When CaMg3(0001) (P63/mmc, #194) (d_slab = 10.6 Å) is calculated with TM, the WF is 3.57 eV.
When a (110) film of MgAgBi (about 12 Å thick, with Cu for the outermost Ag) is calculated with DFT-r2SCAN, the WF is 4.09 eV.
We ran DFT-r2SCAN on LaPdAuIn(11-20) (R3m, #160) (d_slab = 9.4 Å) and found that its WF is 3.68 eV.
In experiments on TiPt3 (Pm-3m), the work function is 5.02 eV (single crystal, (111) face, ultraviolet photoelectron spectroscopy). When TiPt3(100) (I4/mmm, #139) (d_slab = 9.7 Å) is calculated with DFT-HSE06, the WF is 4.64 eV.
We ran DFT-PBEsol on the (101) surface of BaRh2B2 (I4/mmm) (7.3 Å film) and found that its WF is 3.99 eV.
When the (010) surface of Au4Cu5Zn (C2/m) (7.7 Å film) is calculated with DFT-HSE06, the WF is 4.56 eV.
We ran DFT-r2SCAN on CaY2Zn2(100) (P4/mbm, #127) (d_slab = 12.3 Å) and found that its WF is 3.44 eV.
We ran HISS+SOC on a (100) thin film of Pd2ZnIn2 (thickness ≈ 10 Å, indices referred to the ordered cell) and found that its WF is 4.53 eV.
When the (11-20) surface of IrCo4Ni3 (P3m1) (3.8 Å film) is calculated with BLYP, the WF is 3.92 eV.
When Ag3Cu2(101) (P4/mmm, #123) (d_slab = 11.1 Å) is calculated with HISS, the WF is 4.13 eV.
When the (010) surface of NbW4Mo (Amm2) (6.3 Å film) is calculated with DFT-HSE06 (remark: doubtful: the cells may differ in a second way, such as a distortion that only some of them made, so their differences needn't come from the stated change), the WF is 3.94 eV.
We ran DFT-HSE06 on the (001) surface of NbNi4P2 (P42/mnm) (5.3 Å film) and found that its WF is 4.66 eV.